DFT results

Crystal & Space group & Case & lab value & Functional & Remark & Magnetic moment [μB per atom] \\
\hline
NiO & R-3m & -2% uniaxial strain along [1-100] & - & HSE & - & 0.00 \\
GaRh2Mn & #225 & ε_[001] = -0.75%, uniaxial & - & r2SCAN+rVV10 & - & 1.08 \\
Mo2Mn3Si & R-3m & on the lattice of Nb2Mn3Si & - & PBEsol+SOC & - & 0.77 \\
NiCo2Ti & #123 & - & - & r²SCAN & doubtful & 0.45 \\
Ni3V2O8 & P-1 & - & - & GGA-PBEsol & - & 0.31 \\
Ga2Ti2La & #139 & - & - & HSEsol & - & 0.53 \\
B2 PdMn & - & ε_biax = -1% in the (110) plane & - & r²SCAN & not the ground state & 2.28 \\
GaFe3 & #71 & ε_[010] = -1%, uniaxial & - & GGA-PBEsol & - & 1.63 \\
CoCaOS & #36 & under +1.5% shear between [010] and [100] & - & vdW-DF-cx & - & 0.00 \\
PdFe3B2 & #42 & - & - & optB86b-vdW & - & 1.08 \\
MnTe (manganese telluride) & #36 & ε_[100] = +0.8%, uniaxial & - & r²SCAN & - & 0.00 \\
TaWVO6 & #102 & - & - & GGA-PBEsol & not the ground state & 0.11 \\
Ir3Mn & #123 & ε_biax = +0.75% in the (110) plane & - & r²SCAN & not the ground state & 0.00 \\
MnPd2Pb & Fm-3m & +2.4% biaxial strain in the (001) plane & - & LAK & - & 1.12 \\
BeMnGeSiAs4 & #82 & - & - & r²SCAN & - & 0.62 \\
TiAl3-type Pd3V & - & ε_biax = -2% in the (001) plane & - & GGA-PBEsol & - & 0.09 \\
Au5Cr & #65 & cell parameters taken from WAu5 & - & r2SCAN+rVV10 & - & 0.71 \\
MgMn2Au3 & P4/mmm & - & - & LDA & not the ground state & 1.34 \\
Ni3Pt6CoFe2 & #12 & - & - & r2SCAN+rVV10 & - & 1.17 \\
Au2Co4MnMgN2 & #139 & - & - & GGA-PBEsol & - & 0.71 \\
GaAl5Co2Ti4 & #139 & - & - & HSE & - & 0.13 \\
Pt3Co & #166 & - & Co0.25Pt0.75 (Pm-3m): saturation moment per atom 0.7 μB & OFR2 & - & 0.69 \\
1T-chromium ditelluride & - & - & saturation moment per atom 0.7 μB (magnetisation) & BEEF-vdW & - & 0.84 \\
CrCdInF6 & P312 & - & - & LDA & doubtful: it relaxed to a cell whose proportions differ from the given one's by over 8% & 0.33 \\